1. SrMgAg [Fmmm]: DFT (LDA) density of states within about 0.4 eV of the Fermi level 0.593 states/eV per atom
2. SnTiZr [I4/mmm]: PBEsol+SOC net moment 0.15 μB per atom
3. CaPdBi, (110) film, about 7 Å thick, with Sr for the outermost Ca: DFT-HSE06 theoretical band gap 0.00 eV
4. dibarium silicide(001) [Pnma], 19.9 Å thick: DFT-r2SCAN ionization potential 1.97 eV
5. Na3ScF6 [P21/c]: DFT-HSE06 lattice constant a 5.601 Å, lattice constant b 5.815 Å, lattice constant c 9.827 Å, density 2.847 g/cm³, mean distance to the nearest neighbour 2.094 Å, β of the conventional cell 123.8 ° [measured: a = 5.602 Å (diffraction, on the paper's own axes), density 2.87 g/cm³ (β, X-ray density, X-ray diffraction)]
6. Au4InP10 [R3m], neutral Au vacancy (3-fold site), 30-atom cell: DFT-PBEsol density of states within about 0.4 eV of the Fermi level 0.327 states/eV per atom
7. Ca2RhGeSn(010) [C2/m], 6.6 Å thick: DFT-r2SCAN surface energy 1.09 J/m²
8. ordered YAs0.5Sb0.5(11-20) [P63/mmc], 4.2 Å thick: HSEsol (remark: doubtful: this k-mesh is coarse for a metal) electron affinity 3.97 eV